Computed values

According to HSE06, triclinic LiAl(PO4)(OH) (P-1, #2) (remark: of the electrons alone, at long wavelengths) has a refractive index of 1.61 and a birefringence of 0.0293. When it is measured, the refractive index is 1.648 (at 589 nm, greatest principal value). At the r²SCAN with spin-orbit coupling, by independent particles and with the shift to HSE06's gap, at 589 nm level, α-CsCl (Pm-3m) (on the r2SCAN+rVV10 structure) shows a refractive index of 1.70 and a birefringence of 0.000. In the lab, it shows a refractive index of 1.642 (at 589 nm, 8-coordinate polymorph). At the r²SCAN+rVV10 level, rock-salt KCl (remark: of the electrons alone, at long wavelengths) shows a refractive index of 1.51 and a birefringence of 0.000. Measurements on it find a refractive index of 1.49 (at 1064 nm). According to r2SCAN, 2H-ZnS (using r2SCAN+D4 cell and atomic positions) (remark: of the electrons alone, at long wavelengths) has a refractive index of 2.32 and a birefringence of 0.0238. Measurements on ZnS (sphalerite, F-43m) find a refractive index of 2.37 (at 589 nm). Measurements on ZnS (wurtzite, P63mc) find a size of the birefringence of 0.004 (single crystal, at 1400 nm). At the PBE0 level, beryllonite (NaBePO4) (remark: of the electrons alone, at long wavelengths) shows a refractive index of 1.54 and a birefringence of 0.00942. As measured, it has a refractive index of 1.558 (beryllonite, at 589 nm, single listed index) and a size of the birefringence of 0.009 (beryllonite, single crystal, at 589 nm). At the revPBE level, cubic InP (F-43m, #216) (remark: of the electrons alone, at long wavelengths) shows a refractive index of 3.44 and a birefringence of 0.000. In the lab, it shows a refractive index of 3.4 (zincblende, 300 K). At the r²SCAN with spin-orbit coupling, by independent particles and with the shift to HSE06's gap, at long wavelengths level, β-CdP2 (geometry: r2SCAN) shows a refractive index of 2.91 and a birefringence of 0.0589. Experiment gives it a refractive index of 3.281 (single crystal, at 632.8 nm, along c, 293 K). According to PBEsol, orthorhombic CsPbBr3 (Pnma) (remark: of the electrons alone, at long wavelengths) has a refractive index of 2.14 and a birefringence of 0.0478. According to r²SCAN0, scheelite-type CaMoO4 (remark: of the electrons alone, at long wavelengths) has a refractive index of 1.85 and a birefringence of 0.000617. Measurements on it find a refractive index of 1.97 (powellite, at 589 nm, single listed index) and a size of the birefringence of 0.011 (powellite, at 589 nm). At the r²SCAN with independent particles and r²SCAN's gap level, cubic ZnSe (geometry: r2SCAN) (remark: at long wavelengths) shows a refractive index of 2.56 and a birefringence of 0.000. In experiments on it, the refractive index is 2.42 (infrared). According to r²SCAN0, B1 SrSe (remark: of the electrons alone, at long wavelengths) has a refractive index of 2.09 and a birefringence of 0.000. Experiment gives it a refractive index of 2.252 (at 540 nm). According to HSEsol, rock-salt KF (remark: of the electrons alone, at long wavelengths) has a refractive index of 1.38 and a birefringence of 0.000. Experimentally, KF (Fm-3m) has a refractive index of 1.35 (cubic, at 589 nm).